Compound & Symmetry & Case & Theory & Calculated band-gap energy [eV] & observed \\
\hline
Sc$_2$Ge$_2$Te$_5$ & P$\bar{3}$m1 & uniaxial [1$\bar{1}$00] strain of +1% & GLLB-SC & 1.16 & - \\
Sb$_3$GaSe$_4$Te$_2$ & - & sheet & DFT-PBE & 0.47 & - \\
hafnium zirconium oxide HfZrO$_4$ & P$\bar{4}$m2 & uniaxial [001] strain of +1.6% & SCAN & 4.81 & - \\
hafnium titanium oxide HfTiO$_4$ & I$\bar{4}$m2 & under an applied pressure of 10 GPa & hybrid DFT (HSE06) & 3.74 & HfTiO4 (orthorhombic, Pbcn): optical gap 3.42 eV (nanostructure, nanocrystalline sputtered film, allowed indirect transition, optical transmission) \\
gallium aluminum selenide GaAlSe$_3$ & C2/m & - & HSE06@PBE & 0.91 & - \\
cadmium mercury telluride CdHgTe$_2$ & P3m1 & - & PBEsol+D3(BJ) & 0.16 & - \\
Nb$_3$MoS$_7$Se & P3m1 & +1.5% equibiaxial strain in (0001), other strain components zero & PBE+D3(BJ) & 0.00 & - \\
γ-P$_3$N$_5$ & Imm2 & -3.6% equibiaxial strain in (001), other strain components zero & HSE06@PBE & 4.05 & P3N5 (amorphous): optical gap 5.1 eV (film, approximate value) \\
NaZnHBr2 & Pmmm & cell parameters taken from NaZnHCl2 & HSE06@PBE & 2.43 & - \\
BaCaF2Cl2 & R-3m & - & HSE06@PBE & 5.34 & - \\
Zn$_2$SSe & Cm & -0.5% biaxial strain parallel to (100) & HSE06@PBE & 2.78 & - \\
manganese telluride Mn$_2$Te$_3$ & R$\bar{3}$c & +1.6% equibiaxial strain in (0001), other strain components zero & DFT (LDA) & 0.00 & - \\
Mo$_2$SeTe$_3$ & P$\bar{6}$m2 & P3m1-ordered, unlike-pair fraction 15% & DFT (LDA) & 0.33 & - \\
La$_2$PN & P4/mmm & - & DFT (r2SCAN) & 0.00 & - \\
TiSi2O6 & C222 & -3% biaxial strain in the (001) plane & r²SCAN0 & 6.95 & - \\
trigonal Se & - & uniaxial [11$\bar{2}$0] strain of -1.5% & PBE+D3(BJ) & 0.40 & unstrained Se (P3121): band gap 1.75 eV (300 K) \\
CeNi2Si2 & I4/mmm & - & DFT (r2SCAN) & 0.00 & band gap 0 eV (a metal, no gap) \\
LaZn2SnAs & P4/nmm & - & WC & 0.00 & - \\
lead hafnium titanium oxide Pb$_2$HfTiO$_6$ & P4/mmm & - & AM05 & 1.70 & - \\
GeSiO$_4$ & C2 & -3% biaxial strain parallel to (001) & DFT (LDA) & 4.22 & - \\
Mo$_2$S$_3$Se & P3m1 & - & GW (G0W0@PBE) & 1.13 & Mo2S3Se (alloy, P63/mmc): optical gap 1.79 eV (1 layer, photoluminescence) \\
Ca$_3$PCl$_3$ & Pm$\bar{3}$m & applied [110]–[001] shear of +2.4% & DFT-PBE & 2.02 & - \\
monoclinic AlNbO$_4$ & C2/m & - & HSEsol & 5.04 & - \\
indium aluminum nitride InAl$_2$N$_3$ & Cc & -1.5% biaxial strain parallel to (001) & DFT-PBEsol & 2.19 & - \\